Computed values

LiNbO3 [P21/c], -2.25% uniaxial strain along [100] by DFT-PBEsol → cell volume per atom 11.8 Å3/atom; vs observed: unstrained LiNbO3 (R3c): volume = 10.61 Å³/atom (293 K, diffraction)
C3N3Nb4Zr2 [#156] by DFT-PBE → cell volume per atom 11.4 Å3/atom
B4MnO7 [#31] by PBE+U → cell volume per atom 8.3 Å3/atom
KCoF3 [P4/mmm], -1% uniaxial strain along [100] by SevenNet-l3i5 (machine-learned potential) → cell volume per atom 13.6 Å3/atom; vs observed: unstrained KCoF3 (Pm-3m): volume = 13.49 Å³/atom (diffraction)
F2HLi [#166], +1% biaxial strain parallel to (0001) by GW (G0W0 from PBE) → calculated band gap 12.42 eV
CN3Ti4 [#12], +1.6% axial strain in the [100] direction by PET-MAD-S 1.6 (machine-learned potential) → strain energy per atom 2.710 meV atom⁻¹, σ (uniaxial, tension positive) 5.632 GPa
HfNbO8Ti2 [#21] by DFT-PBE → maximum spin magnetic moment on a single atom 0.334 Bohr magnetons
AlCu2Ni [#65], -3% biaxial strain parallel to (010) by EAM (force field) (remark: doubtful: it relaxed to a cell whose proportions differ from the given one's by over 8%) → cell volume per atom 12.6 Å3/atom
CrCuO2 [#12], at the lattice parameters of PdCrO2 by DFT-PBEsol → maximum spin magnetic moment on a single atom 2.236 Bohr magnetons; vs observed: unstrained CrCuO2 (R-3m): ordered moment = 2.8 μB (single crystal, for Cr, 5 K, neutron diffraction)
CNiSi [#216] by MACE-MPA-0 (machine-learned potential) → lowest optical phonon frequency at Γ (imaginary shown as negative) -128.9 cm-1
ordered Mg0.5Hg0.5Se [#160], external pressure of 4.5 GPa by PBE+D3(BJ) (remark: doubtful: the cell isn't fully relaxed) → directionally averaged hole effective mass (harmonic mean) 0.147 mₑ
Mn2Pb2Te5 [#164] by DFT (LDA) (remark: doubtful: it includes the strain energy of another functional's geometry) → E_f 0.02 eV/atom
AgB4Na7O10 [#1] by HSE06@PBE → calculated band gap 4.34 eV
AgAsO2 [#99], external pressure of 1.5 GPa by DFT-PBEsol (remark: without LO-TO splitting) → highest optical phonon frequency at Γ 387 cm-1
CoNiSi2 [#31], -1% biaxial strain parallel to (100) by GFN1-xTB (tight binding) → cell volume per atom 12.7 Å3/atom
alpha-quartz SiO2 [P3221] by SevenNet-0 (machine-learned potential) → cell volume per atom 13.4 Å3/atom; vs observed: volume = 12.58 Å³/atom (298 K, diffraction)
rock-salt SrS [Fm-3m] by revPBE → cell volume per atom 28.6 Å3/atom; vs observed: volume = 27.26 Å³/atom (diffraction)
Pb2SnTiO6 [R3m], -1.6% uniaxial strain along [0001] by PET-OMat-S (machine-learned potential) → strain energy per atom 1.905 meV atom⁻¹, σ (uniaxial, tension positive) -2.804 GPa
C7Hf5Zr2 [#139], -3% biaxial strain parallel to (001) by PET-OMAD-S (machine-learned potential) → strain energy per atom 42.88 meV atom⁻¹, average in-plane stress (σ_xx + σ_yy)/2 (tensile > 0) -20.34 GPa
goethite (FeHO2), -0.75% biaxial strain parallel to (001) by DFT-PBE (remark: not the ground state; doubtful) → net spin moment 0.99 Bohr magnetons per atom
CGeSiSn [#25], external pressure of 3 GPa by DFT-PBEsol → density of states within about 0.2 eV of the Fermi energy 0.254 states/eV per atom, mean Fermi velocity ⟨v_F⟩ 8.560 10⁵ m/s
ordered In0.75Ga0.25P [#215], -1% biaxial strain parallel to (001) by GLLB-SC → directionally averaged hole effective mass (harmonic mean) 0.213 mₑ
Ag3CdNiSe4 [#215], without spin polarization by DFT-PBE → cell volume per atom 25.3 Å3/atom
Cu2S [#224] by GW (G0W0 from PBE) → calculated band gap 1.69 eV; vs observed: Cu2S (phase not stated): band gap = 1.2 eV